Calculated properties

r2SCAN+U gives CaLa2CrO6 (space group P-1) a modulus of the lanthanum nuclear quadrupole coupling e²Qq/h of 67.5 MHz, a La NQR frequency ν_NQR (highest line) of 13.5 MHz, a Vzz at the Cr nucleus of -8.85 ×10²¹ V/m², an EFG asymmetry (Cr) of 0.24, a modulus of the chromium nuclear quadrupole coupling e²Qq/h of 32.1 MHz and a Cr NQR frequency ν_NQR (highest line) of 16.2 MHz.
r2SCAN meta-GGA gives Ti2InS (space group R3m) a modulus of the sulfur nuclear quadrupole coupling e²Qq/h of 0.494 MHz and a S NQR frequency ν_NQR (highest line) of 0.247 MHz.
r2SCAN meta-GGA predicts that HfPd2Pt (space group Cmcm) has a modulus of the palladium nuclear quadrupole coupling e²Qq/h of 120 MHz and a Pd NQR frequency ν_NQR (highest line) of 35.6 MHz.
r2SCAN meta-GGA gives VNiPd2 (space group I4/mmm) a modulus of the nickel nuclear quadrupole coupling e²Qq/h of 23.2 MHz, a Ni NQR frequency ν_NQR (highest line) of 11.7 MHz, a Vzz at the Pd nucleus of 4.34 ×10²¹ V/m², an EFG asymmetry (Pd) of 0.05, a modulus of the palladium nuclear quadrupole coupling e²Qq/h of 69.3 MHz and a Pd NQR frequency ν_NQR (highest line) of 20.8 MHz.
r2SCAN meta-GGA predicts that CsCaBiF6 (space group Imma) has a modulus of the calcium nuclear quadrupole coupling e²Qq/h of 3.53 MHz, a Ca NQR frequency ν_NQR (highest line) of 0.754 MHz, a Vzz at the Bi nucleus of 14.2 ×10²¹ V/m², an EFG asymmetry (Bi) of 0.80, a modulus of the bismuth nuclear quadrupole coupling e²Qq/h of 145 MHz and a Bi NQR frequency ν_NQR (highest line) of 22.8 MHz.
r2SCAN+U+rVV10 predicts that Mn2PdO6 (space group P-31m) has a modulus of the oxygen nuclear quadrupole coupling e²Qq/h of 3.86 MHz and an O NQR frequency ν_NQR (highest line) of 1.05 MHz.
r2SCAN meta-GGA predicts that SrNiGeSi2 (space group I4mm) has a modulus of the nickel nuclear quadrupole coupling e²Qq/h of 5.23 MHz, a Ni NQR frequency ν_NQR (highest line) of 2.61 MHz, a Vzz at the Ge nucleus of -6.23 ×10²¹ V/m², an EFG asymmetry (Ge) of 0.00, a modulus of the germanium nuclear quadrupole coupling e²Qq/h of 29.5 MHz and a Ge NQR frequency ν_NQR (highest line) of 4.92 MHz.
r2SCAN meta-GGA predicts that BeGeN2 (space group I-42d) has a modulus of the germanium nuclear quadrupole coupling e²Qq/h of 1.21 MHz, a Ge NQR frequency ν_NQR (highest line) of 0.201 MHz, a Vzz at the N nucleus of -4.13 ×10²¹ V/m², an EFG asymmetry (N) of 0.73, a modulus of the nitrogen nuclear quadrupole coupling e²Qq/h of 2.04 MHz and a N NQR frequency ν_NQR (highest line) of 1.90 MHz.
r2SCAN meta-GGA gives GeV4Se4S4 (space group F-43m) a modulus of the vanadium nuclear quadrupole coupling e²Qq/h of 2.67 MHz, a V NQR frequency ν_NQR (highest line) of 0.564 MHz, a Vzz at the Se nucleus of 31.2 ×10²¹ V/m², an EFG asymmetry (Se) of 0.00, a Vzz at the S nucleus of -3.08 ×10²¹ V/m² and an EFG asymmetry (S) of 0.08.
r2SCAN+rVV10 predicts that MnNbTe2 (space group Cmce) has a modulus of the niobium nuclear quadrupole coupling e²Qq/h of 50.2 MHz and a Nb NQR frequency ν_NQR (highest line) of 7.77 MHz.
r2SCAN+U predicts that MgPaPuO6 (space group P-31c) has a modulus of the oxygen nuclear quadrupole coupling e²Qq/h of 1.93 MHz and an O NQR frequency ν_NQR (highest line) of 0.516 MHz.
r2SCAN+rVV10 gives C4H6FKN2O6S (space group P-1) a modulus of the sulfur nuclear quadrupole coupling e²Qq/h of 1.99 MHz, a S NQR frequency ν_NQR (highest line) of 1.15 MHz, a Vzz at the F nucleus of 29.1 ×10²¹ V/m² and an EFG asymmetry (F) of 0.04.
r2SCAN meta-GGA predicts that Sc3Au2Al3 (space group P-62m) has a modulus of the aluminum nuclear quadrupole coupling e²Qq/h of 6.87 MHz and an Al NQR frequency ν_NQR (highest line) of 1.98 MHz.
r2SCAN+rVV10 gives K2ScHBr6 (space group P-1) a modulus of the scandium nuclear quadrupole coupling e²Qq/h of 14.7 MHz, a Sc NQR frequency ν_NQR (highest line) of 3.09 MHz, a Vzz at the H nucleus of 0.42 ×10²¹ V/m², an EFG asymmetry (H) of 0.16, a modulus of the hydrogen nuclear quadrupole coupling e²Qq/h of 0.029 MHz and a H NQR frequency ν_NQR (highest line) of 0.023 MHz.
r2SCAN meta-GGA gives BaCaZn2 (space group P4/mmm) a modulus of the calcium nuclear quadrupole coupling e²Qq/h of 2.12 MHz, a Ca NQR frequency ν_NQR (highest line) of 0.455 MHz, a Vzz at the Zn nucleus of -1.52 ×10²¹ V/m², an EFG asymmetry (Zn) of 0.01, a modulus of the zinc nuclear quadrupole coupling e²Qq/h of 4.48 MHz and a Zn NQR frequency ν_NQR (highest line) of 1.34 MHz.
r2SCAN meta-GGA gives ScNbAs2 (space group R3m) a modulus of the niobium nuclear quadrupole coupling e²Qq/h of 34.2 MHz and a Nb NQR frequency ν_NQR (highest line) of 5.70 MHz.
r2SCAN+rVV10 gives Rb2Cr2US6 (space group C2/m) a modulus of the chromium nuclear quadrupole coupling e²Qq/h of 2.59 MHz and a Cr NQR frequency ν_NQR (highest line) of 1.37 MHz.
r2SCAN meta-GGA gives La2Mg3Zn3Ge3 (space group P-62m) a modulus of the magnesium nuclear quadrupole coupling e²Qq/h of 4.81 MHz, a Mg NQR frequency ν_NQR (highest line) of 1.39 MHz, a Vzz at the Zn nucleus of 0.69 ×10²¹ V/m², an EFG asymmetry (Zn) of 0.86, a modulus of the zinc nuclear quadrupole coupling e²Qq/h of 2.02 MHz and a Zn NQR frequency ν_NQR (highest line) of 0.548 MHz.
r2SCAN meta-GGA predicts that Ru2AlSn (space group P4/mmm) has a modulus of the aluminum nuclear quadrupole coupling e²Qq/h of 1.20 MHz, an Al NQR frequency ν_NQR (highest line) of 0.359 MHz, a Vzz at the Sn nucleus of -1.83 ×10²¹ V/m² and an EFG asymmetry (Sn) of 0.00.
r2SCAN+U predicts that NaCoRhF6 (space group P312) has a modulus of the cobalt nuclear quadrupole coupling e²Qq/h of 98.8 MHz, a Co NQR frequency ν_NQR (highest line) of 21.2 MHz, a Vzz at the Rh nucleus of -2.97 ×10²¹ V/m², an EFG asymmetry (Rh) of 0.00, a Vzz at the F nucleus of 12.7 ×10²¹ V/m² and an EFG asymmetry (F) of 0.71.
r2SCAN meta-GGA predicts that In3Al2F9 (space group R-3c) has a modulus of the aluminum nuclear quadrupole coupling e²Qq/h of 1.71 MHz and an Al NQR frequency ν_NQR (highest line) of 0.513 MHz.
r2SCAN+U predicts that NaSrTiF6 (space group P2_12_12_1) has a modulus of the strontium nuclear quadrupole coupling e²Qq/h of 13.8 MHz, a Sr NQR frequency ν_NQR (highest line) of 2.23 MHz, a Vzz at the Ti nucleus of 6.79 ×10²¹ V/m², an EFG asymmetry (Ti) of 0.26, a modulus of the titanium nuclear quadrupole coupling e²Qq/h of 40.5 MHz and a Ti NQR frequency ν_NQR (highest line) of 8.62 MHz.
r2SCAN meta-GGA gives ferroelectric LiNbO3 (space group R3c) a modulus of the niobium nuclear quadrupole coupling e²Qq/h of 25.2 MHz, a Nb NQR frequency ν_NQR (highest line) of 4.20 MHz, a Vzz at the O nucleus of 2.04 ×10²¹ V/m², an EFG asymmetry (O) of 0.91, a modulus of the oxygen nuclear quadrupole coupling e²Qq/h of 1.26 MHz and an O NQR frequency ν_NQR (highest line) of 0.339 MHz. In the lab, it shows a quadrupole coupling of 22.02 MHz (for Nb, for ⁹³Nb).
r2SCAN+rVV10 gives CsNaBr2 (space group P4/nmm) a modulus of the sodium nuclear quadrupole coupling e²Qq/h of 0.079 MHz and a Na NQR frequency ν_NQR (highest line) of 0.039 MHz.